DFT results

[LDA] Mn₂SiGe₃ [Amm2] (remark: not the ground state): magnetic moment per atom = 0.32 μ_B/atom
[PBEsol] hafnium manganese phosphide Hf₆MnP₂ [P6̄2m]: magnetic moment per atom = 0.12 μ_B/atom
[r2SCAN] Rh-Pt-Ni compound RhPtNi₂ [P4mm], (110) facet, slab thickness = 7.5 Å: magnetic moment per atom = 0.76 μ_B/atom
[MVS] Ni2Pd2CuAg [P-1]: magnetic moment per atom = 0.30 μ_B/atom
[r2SCAN] neptunium iridium silicide NpIr₂Si₂ [P4/nmm] (remark: not the ground state): magnetic moment per atom = 0.71 μ_B/atom
[HSE06] Pt2Ni8Ga [C2/m], (001) surface, 10.9 Å film: magnetic moment per atom = 0.65 μ_B/atom
[r2SCAN] L12 PtNi3 [Pm-3m], (311) surface, 4.3 Å film (remark: doubtful): magnetic moment per atom = 0.77 μ_B/atom
[r2SCAN+rVV10] Fe2CoGe [F-43m], (110) surface, 4.0 Å film: magnetic moment per atom = 1.87 μ_B/atom
[GAM] post-perovskite calcium iridate (remark: doubtful): magnetic moment per atom = 0.16 μ_B/atom [measured: saturation moment per atom = 0.008 μB (polycrystal, 5 K, SQUID magnetometry)]
[PBEsol] Fe-Pd-Ni compound Fe₄Pd₃Ni [C2/m], (010) facet, slab thickness = 4.1 Å: magnetic moment per atom = 1.71 μ_B/atom
[r2SCAN] Ti-Ga compound Ti₅Ga₃ [I4/mcm], (101) facet, slab thickness = 4.4 Å: magnetic moment per atom = 0.71 μ_B/atom
[PBEsol+SOC] CuMoO4-III [P-1], (010) surface, 4.8 Å film (remark: not the ground state): magnetic moment per atom = 0.16 μ_B/atom
[LDA] Fe2Ir3Zn [P4/mmm], (110) surface, 5.7 Å film: magnetic moment per atom = 0.85 μ_B/atom
[HSEsol] BaSr2RhO5 [Immm], (100) surface, 5.7 Å film: magnetic moment per atom = 0.19 μ_B/atom
[LDA] Ni-Cu compound NiCu₃ [P4/mmm], (110) facet, slab thickness = 3.5 Å: magnetic moment per atom = 0.08 μ_B/atom
[PBEsol] Mn-Ni-Sn compound MnNiSn [P6₃/mmc], (112̄0) facet, slab thickness = 8.6 Å: magnetic moment per atom = 1.20 μ_B/atom